DFT results

Q: What does Stillinger-Weber (force field) give for CdZn3Se2Te2 (space group Pm) (-2.4% biaxial strain in the (010) plane)?
A: The volume is 26.1 Å^3/atom.

Q: What does SG4 give for SnGe4SSe4 (space group R3m) (-2% uniaxial strain along [0001]) (remark: doubtful: it relaxed to a cell whose proportions differ from the given one's by over 8%)?
A: The volume is 21.6 Å^3/atom.

Q: What does optB88-vdW give for hexagonal niobium diboride?
A: The volume is 9.3 Å^3/atom.

Task: estimate the PBEsol+D3(BJ) result for Sr4GeTeI2 (space group P2/m) (+1.5% uniaxial strain along [100]).
Answer: volume 35.1 Å^3/atom

Task: estimate the DFT (PBEsol) result for SrAl4S7 (space group C2/c) (+2% uniaxial strain along [010]).
Answer: volume 24.2 Å^3/atom

Task: estimate the DFT (r2SCAN) result for LaMnSi (space group P4/nmm, #129) (remark: doubtful: it relaxed to a cell whose proportions differ from the given one's by over 8%).
Answer: volume 22.3 Å^3/atom

Task: estimate the DFT (r2SCAN) result for ordered AlAs0.2Sb0.8 (space group Cm, #8).
Answer: volume 28.0 Å^3/atom

Task: estimate the BLYP result for WC-type HfS (space group P-6m2).
Answer: volume 18.1 Å^3/atom

Q: What does DFT (PBEsol) give for Ba2CaNbO6 (space group C2/m) (-3% uniaxial strain along [100])?
A: The volume is 14.8 Å^3/atom.

Task: estimate the hybrid DFT (HSE06) result for ordered Cs0.25Rb0.75HPo (space group Imm2, #44).
Answer: volume 35.9 Å^3/atom

Task: estimate the GFN1-xTB (tight binding) result for 1T-titanium disulfide (space group P-3m1, #164) (+2% [11-20] uniaxial strain) (remark: doubtful: it relaxed to a cell whose proportions differ from the given one's by over 8%).
Answer: volume 17.5 Å^3/atom
As measured, unstrained TiS2 (P-3m1) has a volume of 19.14 Å³/atom (diffraction).

Task: estimate the DFT (PBEsol) result for NbWRu6Si4 (space group I4/mmm, #139).
Answer: volume 13.1 Å^3/atom